Computed values

1. MgLaScO4 (space group I4mm): PBE calculated band gap 2.78 eV
2. Al2 Ga1 N4 Y1 (space group P3m1, no. 156), fixed InGaAl2N4 cell: GW (G0W0@PBE) calculated band gap 3.17 eV
3. spinel CdAl2S4 (space group Fd-3m): PBEsol static dielectric constant 11.1
4. C2 Ca1 O6 Pb1 (space group R-3, no. 148): PBEsol density 4.577 g/cm³, mean distance to the nearest neighbour 1.525 Å, lattice constant a 5.147 Å, lattice constant c 17.43 Å, mean distance from the Pb site to its 6 nearest neighbours 2.568 Å
5. cubic RuTe2: optB88-vdW (remark: doubtful: the gap is so narrow that the bands may be crossed or inverted) calculated smallest direct gap 0.338 eV
6. rock-salt SnP (space group Fm-3m, no. 225): PET-OMat-S (machine-learned potential) volume 21.9 Å³ per atom
7. C2 V1 Zr1 (space group C2/m, no. 12), +1.6% strain along the [100] axis, no transverse cell relaxation: PBE density of states within about 0.2 eV of the Fermi level 0.458 states/eV per atom, energy relative to the unstrained cell 3.689 meV/atom, uniaxial stress, positive in tension 6.813 GPa
8. Ge1 O8 Si3 (space group Cmmm, no. 65): MACE-MPA-0 (machine-learned potential) volume 8.5 Å³ per atom
9. Ni3Ga (space group Pm-3m): r²SCAN net magnetic moment 0.24 μB per atom [experiment: Ni3Ga (Pm-3m): saturation moment per atom = 0.122 μB (doped with 1 at.% Fe; printed per Fe atom, magnetization)]
10. defect chalcopyrite CdIn2Te4 (space group I-4): HSE06@PBE calculated band gap 1.40 eV [experiment: band gap = 1.27 eV (optical absorption)]
11. TiAlC2 (space group P4/mmm): PET-OMAD-S (machine-learned potential) elastic constant C44 45.47 GPa, Poisson's ratio (Hill average) 0.353, longitudinal speed of sound in a polycrystal 9.362 km/s, transverse speed of sound in a polycrystal 4.462 km/s, elastic Debye temperature 697.5 K
12. As1 In2 P1 (space group P-4m2, no. 115), +2.25% [001]/[100] shear strain: SevenNet-l3i5+D3(BJ) (machine-learned potential) (remark: without LO-TO splitting) highest zone-center phonon frequency 321 cm⁻¹